Simulation summary

Mg2ZnTe3 (Cc), temperature: 300 by Boltzmann equation in the hybrid HSE06 → average κ_L at 300 K (HSE06, BTE) 10.67 W m-1 K-1, lattice thermal conductivity along the least conductive direction at 300 K (BTE, HSE06) 10.16 W m-1 K-1, κ_L,max/κ_L,min at 300 K (HSE06, BTE) 1.12, mean frequency-normalised phonon linewidth at 300 K from HSE06 Boltzmann transport 0.96 %
lead-tin yellow type I (SnPb₂O₄) (P4₂/mbc, tetragonal), temperature: 300 by Boltzmann equation in the hybrid HSE06 → average κ_L at 300 K (HSE06, BTE) 4.00 W m-1 K-1, lattice thermal conductivity along the least conductive direction at 300 K (BTE, HSE06) 3.03 W m-1 K-1, κ_L,max/κ_L,min at 300 K (HSE06, BTE) 1.95, mean frequency-normalised phonon linewidth at 300 K from HSE06 Boltzmann transport 2.21 %, coherence fraction κ_C/κ_L at 300 K (HSE06, BTE) 7.08 %
GaAlSb2 (R3m), temperature: 300 by Boltzmann equation in the hybrid HSE06 → average κ_L at 300 K (HSE06, BTE) 43.25 W m-1 K-1, lattice thermal conductivity along the least conductive direction at 300 K (BTE, HSE06) 41.52 W m-1 K-1, κ_L,max/κ_L,min at 300 K (HSE06, BTE) 1.06, mean frequency-normalised phonon linewidth at 300 K from HSE06 Boltzmann transport 0.36 %, coherence fraction κ_C/κ_L at 300 K (HSE06, BTE) 0.12 %
Al₃InP₄ (P4̄3m, cubic), temperature: 300, grain: 2 by Boltzmann equation in the hybrid HSE06 → average κ_L at 300 K (HSE06, BTE) 36.27 W m-1 K-1, lattice thermal conductivity along the least conductive direction at 300 K (BTE, HSE06) 36.27 W m-1 K-1, κ_L,max/κ_L,min at 300 K (HSE06, BTE) 1.00, mean frequency-normalised phonon linewidth at 300 K from HSE06 Boltzmann transport 0.40 %, coherence fraction κ_C/κ_L at 300 K (HSE06, BTE) 0.65 %, orientationally averaged lattice thermal conductivity κ_lat with grain-boundary scattering (d = 2 nm, T = 300 K, HSE06-BTE) 1.36 W m-1 K-1
quaternary Heusler AlCoFeTi, temperature: 300 by Boltzmann equation in the hybrid HSE06 → average κ_L at 300 K (HSE06, BTE) 91.26 W m-1 K-1, lattice thermal conductivity along the least conductive direction at 300 K (BTE, HSE06) 91.26 W m-1 K-1, κ_L,max/κ_L,min at 300 K (HSE06, BTE) 1.00, mean frequency-normalised phonon linewidth at 300 K from HSE06 Boltzmann transport 0.10 %, coherence fraction κ_C/κ_L at 300 K (HSE06, BTE) 0.00 %
wurtzite-stannite HgCu₂SiS₄, temperature: 300 by Boltzmann equation in the hybrid HSE06 → average κ_L at 300 K (HSE06, BTE) 1.80 W m-1 K-1, mean frequency-normalised phonon linewidth at 300 K from HSE06 Boltzmann transport 4.44 %, coherence fraction κ_C/κ_L at 300 K (HSE06, BTE) 7.85 %
LiNiMnO4 (Imma), temperature: 300 by Boltzmann equation in the hybrid HSE06 (remark: without scattering by spins, k-mesh untested) → average κ_L at 300 K (HSE06, BTE) 24.68 W m-1 K-1, lattice thermal conductivity along the least conductive direction at 300 K (BTE, HSE06) 19.99 W m-1 K-1, κ_L,max/κ_L,min at 300 K (HSE06, BTE) 1.36
SnMg₂GeP₄ (I4̄, tetragonal), temperature: 300 by Boltzmann equation in the hybrid HSE06 → average κ_L at 300 K (HSE06, BTE) 18.87 W m-1 K-1, lattice thermal conductivity along the least conductive direction at 300 K (BTE, HSE06) 18.27 W m-1 K-1, κ_L,max/κ_L,min at 300 K (HSE06, BTE) 1.10, mean frequency-normalised phonon linewidth at 300 K from HSE06 Boltzmann transport 0.71 %, coherence fraction κ_C/κ_L at 300 K (HSE06, BTE) 0.55 %
HgCu₂GeTe₃S (Cm, monoclinic), temperature: 300 by Boltzmann equation in the hybrid HSE06 (remark: k-mesh untested) → average κ_L at 300 K (HSE06, BTE) 1.49 W m-1 K-1, lattice thermal conductivity along the least conductive direction at 300 K (BTE, HSE06) 1.33 W m-1 K-1, κ_L,max/κ_L,min at 300 K (HSE06, BTE) 1.18
AgIn2AsTe2 (I-4m2), temperature: 300 by Boltzmann equation in the hybrid HSE06 → average κ_L at 300 K (HSE06, BTE) 2.70 W m-1 K-1, lattice thermal conductivity along the least conductive direction at 300 K (BTE, HSE06) 1.76 W m-1 K-1, κ_L,max/κ_L,min at 300 K (HSE06, BTE) 1.80, mean frequency-normalised phonon linewidth at 300 K from HSE06 Boltzmann transport 2.83 %, coherence fraction κ_C/κ_L at 300 K (HSE06, BTE) 2.79 %
NiAs-type BaO (P63/mmc), temperature: 300 by Boltzmann equation in the hybrid HSE06 → average κ_L at 300 K (HSE06, BTE) 3.80 W m-1 K-1, lattice thermal conductivity along the least conductive direction at 300 K (BTE, HSE06) 3.62 W m-1 K-1, κ_L,max/κ_L,min at 300 K (HSE06, BTE) 1.15, mean frequency-normalised phonon linewidth at 300 K from HSE06 Boltzmann transport 4.82 %, coherence fraction κ_C/κ_L at 300 K (HSE06, BTE) 5.39 %; vs experimental value: BaO (Fm-3m): thermal conductivity 2.3 W/(m K) (300 K)
Zn₂MgS₃ (Cmc2₁, orthorhombic), temperature: 300 by Boltzmann equation in the hybrid HSE06 → average κ_L at 300 K (HSE06, BTE) 15.50 W m-1 K-1, lattice thermal conductivity along the least conductive direction at 300 K (BTE, HSE06) 14.42 W m-1 K-1, κ_L,max/κ_L,min at 300 K (HSE06, BTE) 1.16, mean frequency-normalised phonon linewidth at 300 K from HSE06 Boltzmann transport 1.28 %, coherence fraction κ_C/κ_L at 300 K (HSE06, BTE) 0.93 %